CeRuSi (P4/nmm): calculated and measured properties

### Band gap
| source | value | notes |
|---|---|---|
| r2SCAN | 0.00 eV | calculated |
| PBE | 0.00 eV | calculated |
| PBEsol | 0.00 eV | calculated |
| lab | 0 eV | a metal, no gap |

### Lattice constant c
| source | value | notes |
|---|---|---|
| PBEsol | 6.651 Å | calculated |
| lab | 6.894 Å | diffraction |

### Lattice constant a
| source | value | notes |
|---|---|---|
| PBEsol | 4.157 Å | calculated |
| lab | 4.197 Å | diffraction |
| lab | 4.212 Å | polycrystal, X-ray powder diffraction |

### Volume
| source | value | notes |
|---|---|---|
| r2SCAN | 20.4 Å³/atom | calculated |
| MACE-MPA-0 (machine-learned potential) | 20.05 Å³/atom | calculated |
| PBE | 19.99 Å³/atom | calculated |
| PBEsol | 19.16 Å³/atom | calculated |
| lab | 20.24 Å³/atom | diffraction |